DFT results

ordered In0.625Ga0.375Te in C2, +2.25% shear deformation between [100] and [010] by r2SCAN meta-GGA → mean distance to the nearest neighbour 2.773 Å, shortest distance from Te to its first shell of neighbours 2.645 Å, longest distance from Te to its first shell of neighbours 3.249 Å
NiAs-type PtSb in P6_3/mmc, +2% isotropic strain within the (0001) plane by DFT (PBE) → density of states within about 0.2 eV of the Fermi level 0.469 states/eV per atom, mean Fermi velocity 7.866 10⁵ m/s, energy relative to the unstrained cell 9.689 meV/atom, mean in-plane stress, positive in tension 3.683 GPa
GaSbAs2 in R3m by DFT (PBE) → volume 28.3 Å³ per atom
potassium fluoride in Fm-3m by HSE06@PBE → calculated band gap 8.44 eV [expt.: band gap = 11.0 eV]
ordered Zr0.5Hf0.5C in Pmmn, constrained to the ZrTiC2 lattice by optB88-vdW → density of states within about 0.2 eV of the Fermi level 0.134 states/eV per atom
berlinite (AlPO4) in P3121 by DFT (PBEsol) → mean electron effective mass 0.51 electron masses
Sc2MnAlO6 in P4/mmm by PET-OMat-S (machine-learned potential) → lowest optical phonon at the zone centre (negative if imaginary) -262.5 cm⁻¹
wurtzite InN in P63mc by DFT (PBEsol) (remark: without LO-TO splitting) → highest zone-center phonon frequency 561 cm⁻¹ [expt.: InN (F-43m): highest zone-centre phonon = 457 cm⁻¹ (film, Raman scattering)]